Task: estimate the r2SCAN+rVV10 result for SrCuPuSe3 (Cmcm, No. 63).
Answer: magnetic moment on the copper atom -0.03 μB and magnetic moment on the plutonium atom 4.81 μB

Task: estimate the r2SCAN+U result for NiSbO4 (I4_1md, No. 109).
Answer: magnetic moment on the nickel atom 1.23 μB

Task: estimate the r2SCAN+rVV10 result for Cs4PaO5 (I4).
Answer: magnetic moment on the protactinium atom 0.07 μB

Task: estimate the DFT (r2SCAN) result for LaCoPO (lanthanum cobalt oxyphosphide) (P4/nmm, No. 129).
Answer: magnetic moment on the cobalt atom 0.63 μB
As measured, it has an ordered moment of 0.295 μB (powder, for Co, dc magnetisation in the ferromagnetic phase).